First-principles data

When NaLiCu2O4 (P-1) is calculated with HSE06, the computed energy gap is 2.43 eV. When BaMnZnP2 (I-4m2) is calculated with r2SCANh, the computed energy gap is 0.87 eV. When Ga2GeTe (I-42d) is calculated with HSE06, the computed energy gap is 1.12 eV. We ran r²SCAN on Li5Ba3Zn4 (P3m1) and found that its computed energy gap is 0.00 eV. When Cu2ZrS4 (P-3m1) is calculated with r²SCAN, the computed energy gap is 0.00 eV. We ran HSE06 on KNa2Cu3P2 (R-3m) and found that its computed energy gap is 1.24 eV. We ran HSE06 on Ba2PtTe (Fm-3m) and found that its computed energy gap is 1.49 eV. We ran HSE06 on Bi2WO6 (Pca2_1) and found that its computed energy gap is 3.36 eV. When NbP3O10 (P-1) is calculated with r²SCAN, the computed energy gap is 3.65 eV. We ran r2SCAN+rVV10 on NaRhF4 (Cmmm) and found that its computed energy gap is 1.41 eV. When SrSi6N8 (Imm2) is calculated with r²SCAN, the computed energy gap is 3.71 eV. In the lab, it shows a band gap of 3.6 eV (powder, diffuse reflectance edge). When Li16Nd5S4Cl23 (F-43m) is calculated with HSE06 (remark: 4f levels left out), the computed energy gap is 4.53 eV. When delafossite CuGaO2 (R-3m) is calculated with HSE06, the computed energy gap is 2.45 eV. Experiment gives it a band gap of 2.55 eV (powder, optical absorption). When PbInBr3 (Cmcm) is calculated with HSE06, the computed energy gap is 2.79 eV. When Ga2Ti7O6 (C2/m) is calculated with r2SCAN+rVV10, the computed energy gap is 0.00 eV. We ran r²SCAN on La2ZnO4 (I4/mmm) and found that its computed energy gap is 0.81 eV. When K2(N3)I (P4/mbm) is calculated with HSE06, the computed energy gap is 5.08 eV. We ran HSE06 on Sc2TeS2 (Immm) and found that its computed energy gap is 1.61 eV. When Ca3AlN (Pm-3m) is calculated with r²SCAN, the computed energy gap is 0.00 eV. We ran r²SCAN on rock-salt BaS (Fm-3m) and found that its computed energy gap is 2.58 eV. Experimentally, it has a band gap of 3.81 eV (NaCl structure, 2 K, indirect, X-Gamma). We ran HSE06 on LiBiS2 (I4_1/amd) and found that its computed energy gap is 1.10 eV. When Rb3AuPb4 (P-4m2) is calculated with HSE06, the computed energy gap is 0.00 eV. When ThSbTe (P4/nmm) is calculated with rev-vdW-DF2, the computed energy gap is 0.00 eV. When Ti2W5Co (P4/mmm) is calculated with r²SCAN, the computed energy gap is 0.00 eV.